Calculated properties

Mo1 O9 W2 [Cmmm] (biaxially strained by -4.5% in the (001) plane) was studied in HSE06@PBE, where its computed bandgap equals 1.89 eV.
Ga1 La2 Li2 Si2 [Cmc2_1] was studied in GGA-PBEsol, where its ΔHf equals -0.59 eV atom⁻¹.
Fe2 Mn1 Ni9 [P-3m1] ([1-100] axis strained uniaxially by +1.5%) was studied in MEAM (force field), where its V/N equals 11.3 Å3/atom.
Within GGA-PBEsol, Ge3 Hf1 O8 [Pmmm] (remark: doubtful: it includes the strain energy of another functional's geometry) is found to have a ΔHf of -2.14 eV atom⁻¹.
Within GGA-PBEsol, F2 H1 Li1 [R-3m] is found to have a minimum optical phonon frequency ω_min at the Γ point (imaginary modes negative) of 158.9 1/cm and a one-third of the trace of the high-frequency dielectric tensor of 1.941.
Within PET-OMat-S+D3(BJ) (machine-learned potential), ordered Sb2Se0.5Te2.5 [P1] (biaxially strained by +1% in the (100) plane) is found to have an energy difference ΔE with respect to the unstrained lattice of 1.092 meV/atom and an avg. in-plane stress (+ = tension) of 0.526 GPa.
Within PBE+D3(BJ), As1 Bi4 Cl1 Te4 [C2/m] (biaxially strained by -1% in the (100) plane) is found to have a V/N of 31.0 Å3/atom.
Within PBE+D3(BJ), Bi1 Sb1 Te3 [R3m] is found to have a unit-cell edge length a of 4.330 Å, a lattice parameter c of 30.04 Å, a ρ of 7.287 g cm⁻³, an avg. NN distance rNN of 3.063 Å, a minimum distance from Sb to its nearest neighbors of 3.013 Å and a maximum first-shell Sb–neighbour separation r_max of 3.161 Å.
Hg1 Mg1 Te3 Zn1 [Imm2] (biaxially strained by +2% in the (001) plane) was studied in AM05, where its V/N equals 32.7 Å3/atom.
ordered In0.25Ga0.75P [P3m1] was studied in GFN1-xTB (tight binding), where its V/N equals 23.2 Å3/atom.
Within r²SCAN, ordered InSb0.25P0.75 [P-43m] is found to have an arithmetic mean of the Voigt and Reuss shear moduli of 30.54 GPa, a Young's modulus E in the Hill approximation of 78.57 GPa, a C11 of 88.32 GPa, a C12 of 47.75 GPa and a C44 of 40.18 GPa.
L12 Fe3Ge was studied in RPBE, where its ΔHf equals -0.08 eV atom⁻¹.
tetragonal TlSe was studied in GGA-PBEsol (remark: without LO-TO splitting), where its highest optical phonon frequency at Γ equals 190 1/cm.
Ce2 O6 Zr1 [P-3m1] (biaxially strained by +0.8% in the (0001) plane) was studied in HSE, where its computed minimum direct band gap equals 3.298 eV.
Within PBE0@PBE, a 2D sheet of Cl2 Pb1 is found to have an ionisation energy of 8.29 eV.
Fe1 O3 Sc1 [P4mm] was studied in GGA-PBEsol (remark: not the ground state), where its V/N equals 12.0 Å3/atom.
Within GGA-PBE, Cd2 Mg1 S1 Te2 [Imm2] (remark: without LO-TO splitting) is found to have a highest optical phonon frequency at Γ of 290 1/cm.
HfRuNiSi2 [I-4m2] was studied in GGA-PBE, where its out-of-plane (c-axis) ρλ product equals 8.904 10⁻¹⁶ Ω m².
Within DFT-LDA, Mg1 O7 Zn6 [Imm2] is found to have a computed minimum direct band gap of 1.143 eV.
Within r²SCAN, GeSi2O6 [C222] (+1% uniaxial strain along [100]) is found to have a unit-cell edge length a of 5.169 Å, a lattice constant b of 9.001 Å, a lattice parameter c of 5.619 Å, a ρ of 2.856 g cm⁻³, an avg. NN distance rNN of 1.623 Å and a minimum distance from Si to its nearest neighbors of 1.609 Å.
Ga1 In1 O3 [R32] was studied in r²SCAN (remark: doubtful), where its hole effective mass (harmonic mean over directions) equals 2.521 m_0.
When WN (P-6m2) is measured, the volume is 10.23 Å³/atom (diffraction). Within GGA-PBEsol, δ-WN [P-6m2] is found to have a V/N of 10.1 Å3/atom.
Cs1 F3 Mn1 O1 [Pbam] was studied in PBE+U, where its unit-cell edge length a equals 7.809 Å, its lattice constant b equals 13.02 Å and its lattice parameter c equals 4.154 Å.
Within PET-OMat-S (machine-learned potential), B1 In1 Sb2 [P3m1] is found to have a ΔHf of 0.42 eV atom⁻¹.